Simulation summary

Compound, Space group, Case, Method, Remark, Result, expt.
C5Sn3, "R3m, No. 160", -, N12, -, density of states within about 0.2 eV of the Fermi level 0.141 states/eV per atom, -
CaPtN, "P4_2/mmc, No. 131", biaxially strained by +4.5% in the (110) plane, mTASK, -, density of states within about 0.2 eV of the Fermi level 0.255 states/eV per atom, -
Ta5Mo, "P-3m1, No. 164", -, HSE06, -, density of states within about 0.2 eV of the Fermi level 0.802 states/eV per atom; shear modulus (Hill average) 71.31 GPa; Young's modulus (Hill average) 192.5 GPa; elastic constant C11 303.2 GPa; elastic constant C12 179.6 GPa; elastic constant C13 164.2 GPa, -
HfTiZnIn, "P4mm, No. 99", -, LDA, -, density of states within about 0.2 eV of the Fermi level 0.885 states/eV per atom; mean Fermi velocity 2.754 10⁵ m/s, -
sodium ozonide (NaO3), "P2_1, No. 4", "+1% [001] uniaxial strain, lateral dimensions fixed", r²SCAN, -, "density of states within about 0.2 eV of the Fermi level 1.152 states/eV per atom; energy relative to the unstrained cell 0.204 meV/atom; uniaxial stress, positive in tension 0.432 GPa", -
HoCo3B2, P6/mmm, -, PBEsol+SOC, "doubtful: the cells may be in different spin or electronic states, so their differences needn't come from the stated change", "density of states within about 0.2 eV of the Fermi level 1.208 states/eV per atom; largest orbital moment on one atom, in size 4.116 μB", -
Zn2Al, "Cmmm, No. 65", -, SCAN+rVV10, -, density of states within about 0.2 eV of the Fermi level 0.271 states/eV per atom, -
Y2AgGe, "Amm2, No. 38", -, WC, -, density of states within about 0.2 eV of the Fermi level 0.725 states/eV per atom; mean Fermi velocity 2.681 10⁵ m/s, -
Hf4PtZn, "Cmmm, No. 65", -, PBEsol, -, density of states within about 0.2 eV of the Fermi level 0.627 states/eV per atom, -
Re3SnGe2, "P6/mmm, No. 191", -, HSE06, doubtful, density of states within about 0.2 eV of the Fermi level 0.565 states/eV per atom, -
Pt3Ni2Au, "P4/mmm, No. 123", -, PBEsol, -, density of states within about 0.2 eV of the Fermi level 1.269 states/eV per atom; spin polarisation near the Fermi level -40.39 %; largest spin moment on one atom 0.712 μB, -
AuAg2Sn, I-4m2, -, PBEsol, -, density of states within about 0.2 eV of the Fermi level 0.237 states/eV per atom; mean Fermi velocity 9.392 10⁵ m/s; shear modulus (Hill average) 21.03 GPa; Young's modulus (Hill average) 59.23 GPa; elastic constant C11 131.7 GPa; elastic constant C12 81.89 GPa, -
Hf2ZrWN4, "P3m1, No. 156", -, mBEEF, -, density of states within about 0.2 eV of the Fermi level 0.323 states/eV per atom, -
Ti3Ru2CoAl3, "P-62m, No. 189", -, optB88-vdW, -, density of states within about 0.2 eV of the Fermi level 0.759 states/eV per atom, -
Au2ZrAl, P4/mmm, -, PBEsol+SOC, doubtful, density of states within about 0.2 eV of the Fermi level 0.648 states/eV per atom, -
Ta2ZrMoP4, "Pmm2, No. 25", with the lattice vectors of Ta2NbMoP4, r²SCAN, -, density of states within about 0.2 eV of the Fermi level 0.228 states/eV per atom, -
BaFe2PAs, I4mm, "+1.5% uniaxial strain along [100], other dimensions held", HSE06, -, density of states within about 0.2 eV of the Fermi level 0.291 states/eV per atom, -
VCo2, "Immm, No. 71", -, WC, -, density of states within about 0.2 eV of the Fermi level 1.451 states/eV per atom; mean Fermi velocity 2.411 10⁵ m/s; spin polarisation near the Fermi level -39.73 %; largest spin moment on one atom 0.926 μB, -
cubic zirconium nitride, -, -, r2SCAN+D3(BJ), -, "density of states within about 0.2 eV of the Fermi level 0.319 states/eV per atom; mean Fermi velocity 10.57 10⁵ m/s; Drude plasma energy (mean over directions) 8.944 eV; resistivity times mean free path, ρλ (mean over directions) 6.701 10⁻¹⁶ Ω m²", "ZrN (Fm-3m): plasma energy = 7.35 eV (film, 295 K, Drude-Lorentz fit to published optical spectra)"
Pt3Pd2, P-3m1, on the lattice of Pt3Au2, HSE06, -, density of states within about 0.2 eV of the Fermi level 1.284 states/eV per atom, -
ScCu4In, "F-43m, No. 216", +0.8% strain applied along the [001] axis, PBEsol, -, "density of states within about 0.2 eV of the Fermi level 0.111 states/eV per atom; energy relative to the unstrained cell 0.413 meV/atom; uniaxial stress, positive in tension 1.169 GPa", -
Mg3HgO4, Pmm2, -, LDA, -, density of states within about 0.2 eV of the Fermi level 0.040 states/eV per atom, -
Ag2CuAl3, P-3m1, on the lattice of Pd2CuAl3, r²SCAN, -, "density of states within about 0.2 eV of the Fermi level 0.307 states/eV per atom; Drude plasma energy (mean over directions) 6.448 eV; Drude plasma energy (in the basal plane) 6.534 eV; Drude plasma energy (along c) 6.271 eV; resistivity times mean free path, ρλ (mean over directions) 11.09 10⁻¹⁶ Ω m²; resistivity times mean free path, ρλ (in the basal plane) 10.71 10⁻¹⁶ Ω m²", -
TaV2C, "P6_3/mmc, No. 194", -, optB88-vdW, -, density of states within about 0.2 eV of the Fermi level 1.045 states/eV per atom, -